DFT results

With PBE, we obtain for a (10-10) film of ZrN (about 8 Å thick, with W for the outermost Zr) a calculated band gap of 0.00 eV.
Calculations on the Zr₄CN (100) surface (Cmmm, #65) (d_slab = 7.6 Å) with WC yield a calculated band gap of 0.00 eV.
Calculations on the ordered Ta₀.₂₅Nb₀.₇₅O₂ (010) surface (Cmmm, #65) (d_slab = 10.4 Å) with r2SCAN yield a calculated band gap of 0.00 eV.
With HSE06@PBE, we obtain for WMoS₂Se₂ (Cm, #8) a calculated band gap of 1.31 eV. When WMoS2Se2 (alloy, P63/mmc) is measured, the optical gap is 1.74 eV (nanostructure, UV-Vis absorbance).